First-principles data

crystal & space group & case & method & average volume per atom [Å³/atom] & expt. \\
\hline
LaCuSeTe & R-3m, No. 166 & - & r²SCANh & 27.6 & - \\
BaTiAs2O8 & P-3m1 & - & DFT-HSE06 & 15.4 & - \\
wurtzite magnesium selenide & - & (10-10) plane strained biaxially by -4.5% & DFT-HSE06 & 25.2 & - \\
Y2S2BrI & Pmm2, No. 25 & - & rVV10 & 31.6 & - \\
Ru5Rh & P-62m, No. 189 & - & DFT-r2SCAN & 13.5 & - \\
SrCu2Ge & R-3m & - & MACE-MPA-0 (machine-learned potential) & 21.1 & - \\
CsRb2InCl4 & P2/m, No. 10 & - & DFT-PBEsol & 35.4 & - \\
Ru4Al3Sn & Pmmm, No. 47 & - & DFT-PBEsol & 14.0 & - \\
SrTiSi2O7 & Cmcm, No. 63 & +1.5% uniaxial strain parallel to [001] & rigid-ion Morse (force field) & 12.4 & - \\
Hf2Pb & I4/mcm, No. 140 & - & MS-B86bl & 22.8 & - \\
KSnSb & R3m & - & DFT-PBEsol & 35.9 & KSnSb (P63mc): volume 35.89 Å³/atom (diffraction) \\
wurtzite GaN & P63mc & - & DFT-r2SCAN & 11.4 & volume 11.52 Å³/atom (diffraction) \\
cubic antiperovskite K3OI & - & - & PBEsol+D4 & 28.5 & volume 29.49 Å³/atom (diffraction) \\
Rb2HgGeSe4 & I-42m, No. 121 & (100) plane strained biaxially by -1.5% & PET-OMat-S (machine-learned potential) & 31.0 & - \\
nitrogen monosulfide & P2_1/c, No. 14 & external pressure of 1.5 GPa & rVV10 & 15.6 & - \\
Al5P3As2 & R3m, No. 160 & (0001) plane strained biaxially by -1.2% & GFN1-xTB (tight binding) & 21.1 & - \\
BeTe & P42/mnm & +1% uniaxial strain along [110] & DFT-PBEsol & 23.2 & - \\
Ti2Rh & I4/mmm, No. 139 & (001) plane strained biaxially by -2.4% & LAK & 15.5 & - \\
YPSe4 & P-1, No. 2 & external pressure of 1.5 GPa & HSE06+D3 & 25.6 & - \\
CoGa2Se4 & I-42m, No. 121 & - & r²SCAN+rVV10 & 23.3 & - \\
Ra2LaBiO6 & R-3, No. 148 & - & optB88-vdW & 17.8 & - \\
Ir2ZnGa & P4/mmm & - & SevenNet-0 (machine-learned potential) & 14.2 & - \\
SrRhSi3 & I4mm & - & DFT-PBEsol & 17.7 & - \\
potassium nitrite & Imm2, No. 44 & - & DFT-PBEsol & 18.3 & KNO2 (Cm): volume 18.41 Å³/atom (diffraction) \\
SrPt3O6 & Cmmm, No. 65 & - & DFT-PBEsol & 12.3 & - \\
BaMg2As2O8 & R-3, No. 148 & external pressure of 1.5 GPa & DFT-PBEsol & 12.6 & - \\
ScPtPdIn & Imm2, No. 44 & - & MACE-MPA-0 (machine-learned potential) & 17.9 & - \\
TlAsF6 & R-3 & - & r²SCAN+SOC & 15.1 & - \\
stannic selenide & R-3m, No. 166 & - & SCAN+rVV10 & 26.8 & SnSe2 (P-3m1): volume 25.73 Å³/atom (diffraction) \\
PbSi7 & Cmm2, No. 35 & - & SCAN+rVV10 & 23.0 & - \\
Ba2Ta2O7 & Imma, No. 74 & - & vdW-DF2 & 15.8 & - \\
Tl3BiSe3 & R3m, No. 160 & - & DFT (LDA) & 28.6 & - \\